Calculated properties

Task: estimate the WC result for RhCuAl in F-43m.
Answer: density of states within about 0.2 eV of the Fermi level 0.452 states/eV per atom and mean Fermi velocity 5.739 10⁵ m/s

Task: estimate the r2SCAN result for trigonal TaWMo in P3m1, No. 156.
Answer: energy of formation -0.10 eV per atom

Task: estimate the PBE result for delta-hafnium nitride (+2.4% biaxial strain in the (110) plane).
Answer: volume 12.0 Å³ per atom
When unstrained HfN (Fm-3m) is measured, the volume is 11.53 Å³/atom (diffraction).

Q: What does PET-OMAD-S (machine-learned potential) give for D022-TiGa3 in I4/mmm (remark: without LO-TO splitting)?
A: The top optical phonon is 266 cm⁻¹.

Q: What does PBEsol give for face-centered cubic hafnium?
A: The bulk modulus is 110 GPa.
Measurements on Hf (phase not stated) find a bulk modulus of 109 GPa (298 K, isothermal).

Task: estimate the WC result for AlB2-type NbB2 in P6/mmm (-0.5% uniaxial strain along [0001]).
Answer: volume 9.1 Å³ per atom

Task: estimate the AM05 result for tetragonal rutile tin dioxide (-1.5% biaxial strain in the (001) plane).
Answer: hole mass (harmonic mean over directions) 1.374 m_e, energy relative to the unstrained cell 5.034 meV/atom and mean in-plane stress, positive in tension -4.496 GPa

Task: estimate the GFN1-xTB (tight binding) result for alpha-tin (+4.5% biaxial strain in the (001) plane).
Answer: volume 35.3 Å³ per atom
Experimentally, unstrained Sn (Fd-3m) has a volume of 34.19 Å³/atom (diffraction).